DFT results

formula	space group	case	functional	remark	highest zone-center phonon [cm⁻¹]	observed
aluminum molybdenum carbide (Al3MoC4)	R-3m, no. 166	-	PBEsol	without LO-TO splitting	715	-
Ir3Pb7 intermetallic	Im-3m, no. 229	-	SevenNet-l3i5 (machine-learned potential)	without LO-TO splitting	116	-
tungsten zirconium sulfide (WZrS4)	Cmm2, no. 35	-	GFN1-xTB (tight binding)	doubtful: it relaxed to a cell whose proportions differ from the given one's by over 8%; without LO-TO splitting	369	-
Ta4InSnC2	P-6m2	-	PBEsol	without LO-TO splitting	678	-
InGa6As5Sb2	Imm2, no. 44	-	PET-MAD-S 1.6 (machine-learned potential)	without LO-TO splitting	265	-
VWMn4 intermetallic	P-3m1, no. 164	-	PBEsol	without LO-TO splitting	354	-
SrNiCu4 intermetallic	P-6m2, no. 187	-	PET-OMat-S (machine-learned potential)	without LO-TO splitting	249	-
PtSbSe	Pmn2_1, no. 31	-	PET-OMAD-S (machine-learned potential)	without LO-TO splitting	201	-
Fe2Au6Ag intermetallic	C2/m, no. 12	-	MACE-MPA-0 (machine-learned potential)	without LO-TO splitting	160	-
SbTiO3	R3m, no. 160	-	MACE-MPA-0 (machine-learned potential)	without LO-TO splitting	439	-
nickel platinum silicide (Ni3Pt5Si4)	C2, no. 5	-	PET-OMat-S (machine-learned potential)	without LO-TO splitting	423	-
BaMg2Si2O7	C2/c	+3% biaxial strain in the (001) plane	PBEsol	without LO-TO splitting	1014	-
NbTi2SiC4	P3m1, no. 156	-	MACE-MPA-0 (machine-learned potential)	without LO-TO splitting	562	-
Sc2V3Rh	R-3m	-	SevenNet-0 (machine-learned potential)	without LO-TO splitting	265	-
magnesium platinum gallium germanide (Mg3PtGa3Ge2)	P-62m, no. 189	-	PET-MAD-S 1.6 (machine-learned potential)	without LO-TO splitting	232	-
Y3PdNiCuIn3	P-6, no. 174	-	SevenNet-0 (machine-learned potential)	without LO-TO splitting	144	-
Al4B3As7	R3m	-	PET-OMAD-S (machine-learned potential)	without LO-TO splitting	625	-
NiCu6Al intermetallic	P4/mmm, no. 123	-	EAM (force field)	without LO-TO splitting	297	-
rock-salt InN	-	-	LDA	without LO-TO splitting	285	InN (F-43m): highest zone-centre phonon = 457 cm⁻¹ (film, Raman scattering)
yttrium titanium oxide (Y4Ti3O12)	R-3, no. 148	-	MACE-MPA-0 (machine-learned potential)	without LO-TO splitting	756	-
cobalt vanadium silicide (Co2VSi2)	I4/mmm, no. 139	-	HSE06	without LO-TO splitting	587	-
Mo6SnGe	P4/mmm	-	PBEsol	without LO-TO splitting	245	-
Ce2O2Cl5	Cmmm	-	MACE-MPA-0 (machine-learned potential)	without LO-TO splitting	269	-
hafnium vanadium nickel silicide (HfVNi4Si4)	Cmmm, no. 65	-	MACE-MPA-0 (machine-learned potential)	without LO-TO splitting	484	-
AlMo5 intermetallic	Cmmm, no. 65	-	HSE06	without LO-TO splitting	326	-
zinc nitride (Zn2N)	P4_2/mnm, no. 136	-	PET-OMat-S (machine-learned potential)	without LO-TO splitting	401	-
francium chromium sulfide (FrCrS2)	R-3m, no. 166	-	PBEsol	without LO-TO splitting	301	-
CsGeO	I4/mmm, no. 139	-	MACE-MPA-0 (machine-learned potential)	doubtful: it relaxed to a cell whose proportions differ from the given one's by over 8%; without LO-TO splitting	698	-
Pt4Co4Si3Ge	Pm	-	PET-OMat-S (machine-learned potential)	without LO-TO splitting	383	-
In6P3AsSb2	P3m1, no. 156	-	PET-MAD-S 1.6 (machine-learned potential)	without LO-TO splitting	325	-
C38H22	P2_1/c, no. 14	at p = 2 GPa	PET-MAD-S 1.6+D3(BJ) (machine-learned potential)	without LO-TO splitting	3219	-
Ti3V2Hf3	Immm	-	MACE-MPA-0 (machine-learned potential)	without LO-TO splitting	214	-